vdW-DF-cx predicts that rock-salt tantalum monocarbide (No. 225) has a density of states within about 0.2 eV of the Fermi level of 0.317 states/eV per atom and a mean Fermi velocity of 9.542 10⁵ m/s. MACE-MPA-0+D3(BJ) (machine-learned potential) gives a neutral arsenic-on-antimony antisite (As(Sb)) in Ga₄PAs₂Sb (No. 25) (supercell size: 32 atoms, reference: pure elements) a formation energy of -0.46 eV. DFT (LDA) predicts that the InAlAsSb (112̄0) surface (No. 156) (slab thickness = 4.3 Å) has a mean distance to the nearest neighbour of 2.495 Å, a distance between the film's outermost nuclei of 3.128 Å and a shortest distance between two atoms of 2.392 Å. DFT-PBEsol gives the titanium monosilicide (010) surface (No. 65) (slab thickness = 10.3 Å) a work function of 3.71 eV. DFT-PBEsol predicts that ordered Mg₀.₂Zn₀.₈S (No. 82) (remark: without LO-TO splitting) has a highest zone-center phonon of 361 cm-1. PBE+D3(BJ) gives a sheet of HfSn2SSe5 (Cm) (2 layers) a mean distance to the nearest neighbour of 2.644 Å, a height between the outermost atoms of 9.456 Å and a mean spacing of the layers of 6.078 Å. rev-vdW-DF2 gives a 2D form of PbSb₂Te₄ (No. 166) (2-layer) an ionization potential of 4.96 eV. DFT-r2SCAN predicts that Si4SnGe3 (P-43m) has a formation energy of 0.08 eV/atom. PBE+D3 gives a 2D form of antimony(III) bromide (No. 12) (1-layer slab) an electron affinity of 4.19 eV. r²SCAN+rVV10 predicts that a sheet of HfVS4 (P2/m) (2 layers) has a magnetic moment of 0.17 μB/atom. r²SCAN+SOC predicts that the ordered Hf₀.₅Zr₀.₅O₂ (100) surface (No. 119) (slab thickness = 8.0 Å) has an ionization potential of 7.03 eV. EAM (force field) gives the nickel trialuminide (010) surface (No. 12) (slab thickness = 4.2 Å) a surface energy of 1.32 J/m2. HSE06@PBE gives the Mg₆S₃Te₂Se (101̄0) surface (No. 157) (slab thickness = 6.4 Å) an ionization potential of 6.41 eV. RPBE predicts that the B2 CaCd (110) surface (No. 221) (slab thickness = 8.0 Å) has a work function of 2.11 eV. DFT-PBE predicts that a neutral native hafnium interstitial (Hfᵢ) in ordered Hf₀.₇₅Zr₀.₂₅O₂ (No. 38) (supercell size: 24 atoms, reference: pure elements) (remark: doubtful: it includes the strain energy of another functional's geometry) has a formation energy of 5.08 eV. DFT-r2SCAN gives FeCoNi2B4 (Pm) (remark: doubtful: the average over energy may be far from the value at the Fermi level itself, and can even change the other way) a density of states within about 0.4 eV of the Fermi level of 0.370 states/eV per atom. AM05 gives tausonite (strontium titanium oxide) a volume of 11.9 Å³/atom. As measured, it has a volume of 11.85 Å³/atom (diffraction). RPBE predicts that the Ir₂Cu (101) surface (No. 140) (slab thickness = 5.3 Å) has a density of states within about 0.2 eV of the Fermi level of 1.204 states/eV per atom. SevenNet-l3i5 (machine-learned potential) gives GaAlO₃ (No. 148) a volume of 9.4 Å³/atom. DFT (LDA) predicts that a neutral vacancy on the sulfur sublattice (V(S)) in zinc blende ZnS (32-site supercell, μ_S at the S-rich limit) has a formation energy of 3.96 eV. DFT-PBEsol predicts that SrCa₂La (No. 123) has a density of 3.114 g/cm³, a mean distance to the nearest neighbour of 3.759 Å, a mean distance from Sr to its 8 nearest neighbours of 3.759 Å and a mean distance from La to its 8 nearest neighbours of 3.759 Å. DFT-PBEsol gives the C40 chromium disilicide (0001) surface (No. 180) (slab thickness = 10.6 Å) (remark: doubtful: it includes the strain energy of another functional's geometry) a surface energy of 2.14 J/m2. DFT-PBEsol gives a thin (010)-oriented layer of ordered Ta₀.₂₅Nb₀.₇₅Ru (approximately 12 Å thick, indexed in the unit cell of the ordered structure) a density of states within about 0.2 eV of the Fermi level of 0.872 states/eV per atom. DFT-PBEsol predicts that TiWRh2 (P4/mmm) has a formation energy of -0.43 eV/atom. DFT-PBE gives the ordered Sc₀.₅In₀.₅N (112̄0) surface (No. 156) (slab thickness = 7.1 Å) an electron affinity of 3.22 eV. DFT-PBEsol gives the tetragonal zirconium oxide (100) surface (slab thickness = 9.0 Å) a surface energy of 1.51 J/m2. Experiment gives ZrO2 (tetragonal, P42/nmc) a mean surface energy of 0.9 J/m² (nanostructure, surface enthalpy, nanocrystalline samples, area from XRD crystallite size, oxide melt solution calorimetry). DFT-PBEsol gives a neutral vacancy on the tin sublattice (V(Sn)) (site 2 of 2) in HfSn₃O₈ (No. 21) (supercell size: 36 atoms, reference: pure elements) a formation energy of 12.33 eV. AM05 gives the CoCuSi₂ (010) surface (No. 26) (slab thickness = 16.9 Å) a work function of 3.87 eV. DFT-PBE gives the MgHf₂O₅ (010) surface (No. 63) (slab thickness = 10.3 Å) an electron affinity of 3.55 eV. PBE+D3 gives As substituting for S in orthorhombic SiS2 (Ibam) (1 in 24) a calculated widest gap near the Fermi level of 1.493 eV and a calculated gap between filled and empty levels of 0.662 eV. PBE+D3 predicts that the (100) surface of Si5C (I-4m2) (7.1 Å film, hydrogen-capped) has an electron affinity of 3.81 eV. DFT-PBEsol predicts that bismuth-site germanium (Ge(Bi)) (next to 2 Se and 4 Te) in Bi₂Sb₄Se₂Te₇ (No. 1) (1 of 4 replaced) has a lattice constant a of 4.177 Å, a lattice constant b of 10.21 Å, a lattice constant c of 11.21 Å, a mean distance from the doped site to its 6 nearest neighbours of 2.938 Å and a change in volume per atom of -2.878 %.